DFT results

| crystal | space group | system | theory | remark | result | experimental value |
|---|---|---|---|---|---|---|
| Ga3N2As | I-4m2 | (100) surface, 3.5 Å film | PBE+D3(BJ) | doubtful: it includes the strain energy of another functional's geometry | surface energy 0.7 J/m2 | - |
| orthorhombic CoP | - | (100)-oriented surface, 12.5 Å film | PBEsol | - | surface energy 2.3 J/m2 | - |
| 1T-IrTe2 | - | (10-10)-oriented surface, 3.4 Å film | optB88-vdW | - | work function 5.2 eV | IrTe2 (P-3m1): work function = 5.3 eV (single crystal, (001) face, 298 K, photoemission secondary-electron edge) |
| LiCuS | P42/mmc | (101) surface, 6.4 Å film | PBEsol | - | ionization energy 3.5 eV | - |
| HfZrTiS6 | R3, rhombohedral | - | PBE+D3(BJ) | - | volume 20 Å³/atom | - |
| In2GaAs3 | - | (11-20) film, about 11 Å thick ({110} on the underlying cubic axes), with N for the outermost As | PBE | - | electron affinity 4.6 eV | - |
| Hf2SSe2Te | Pm | - | PBE+D3(BJ) | - | volume 25 Å³/atom | - |
| ordered In0.5Ga0.5N | P3m1, trigonal | (11-20)-oriented surface, 8.4 Å film | PBEsol | - | ionization energy 5.5 eV | - |